Calculated properties

Calculations on monoclinic YIn2N3 in #15 (-3% biaxial strain parallel to (001)) with r2SCAN (remark: doubtful) yield a m_h* (harmonic average over directions) of 0.692 mₑ.

With PBE+D3(BJ), we obtain for BaSrF4 in P4/mmm (-1% biaxial strain in the (100) plane) an average volume per atom of 18.4 Å³ per atom.

With revTPSS, we obtain for Ti2CuAl in Cmmm (at 4 GPa) a DOS within ~0.2 eV of E_F of 1.005 states/eV per atom and a mean Fermi velocity ⟨v_F⟩ of 3.076 10⁵ m/s.

Calculations on cubic Fe3Si in #225 with MS2 yield a net magnetization of 1.00 μB/atom. Experiment gives Fe3Si (Fm-3m) a saturation moment per atom of 1.15 μB (D0_3, polycrystal, 300 K, MPMS magnetometry).

Calculations on cubic Cd3ZnTe4 in #215 with LDA yield a VRH Poisson's ratio of 0.357, a longitudinal wave velocity of the polycrystalline aggregate of 3.433 km s⁻¹, a speed of sound (shear waves, polycrystal) of 1.620 km s⁻¹ and an elastic-constant Debye temperature T_D of 171.4 K.

Calculations on PbTiO2Te in Pmm2 with r2SCAN yield a DOS within ~0.2 eV of E_F of 0.089 states/eV per atom.

With HSE06@PBE, we obtain for trigonal MgZnO2 in #156 (ε_[0001] = -3%, uniaxial) a calculated smallest valence-to-conduction band gap at the same k-point of 3.643 eV. When MgZnO2 (alloy, P63mc) is measured, the band gap is 4.5 eV (film).

With PBE+D2, we obtain for trigonal Al4TeSe2S in #156 (+0.75% biaxial strain parallel to (0001)) an elastic strain energy of 0.996 meV atom⁻¹ and a mean in-plane stress σ_∥ (positive = tensile) of 0.837 GPa.